Calculated properties

orthorhombic MgSiP2 (Pna21)
functional: PBE+D3(BJ)
calculated VBM–CBM gap: 1.82 eV
expt.: MgSiP2 (chalcopyrite, I-42d): band gap = 2.34 eV (UV-vis-NIR transmittance)

EuTi4O9 (Pmmn)
functional: PBE+U
net magnetization: 0.50 Bohr magnetons per atom